- LiNbO3-type zinc tin trioxide in R3c, No. 161: HSE06 lattice parameter a 5.264 Å, cell parameter along the c axis 14.03 Å [lab value: a = 5.262, c = 14.003 Å (powder)]
- ZrPt2Se5Te in Cm: HSE06+D3 lattice parameter a 6.339 Å, unit-cell edge length b 11.04 Å, cell parameter along the c axis 6.554 Å, ρ 7.630 g cm⁻³, average nearest-neighbor distance 2.529 Å, β angle of the conventional unit cell 107.6 degrees
- Mg₄Au₅Cu in P4/mmm, No. 123, lithium dopant on a magnesium site (Li_Mg) (8-fold site), 1 out of 16: r2SCAN lattice parameter a 3.271 Å, cell parameter along the c axis 15.63 Å, mean dopant–neighbour distance over the 8 closest atoms 2.772 Å, change in cell volume per atom -0.675 %
- La2HfZrPt2 in Ibam: r2SCAN lattice parameter a 6.691 Å, unit-cell edge length b 13.78 Å, cell parameter along the c axis 6.689 Å, ρ 10.10 g cm⁻³, average nearest-neighbor distance 2.783 Å, separation of the closest pair of atoms 2.694 Å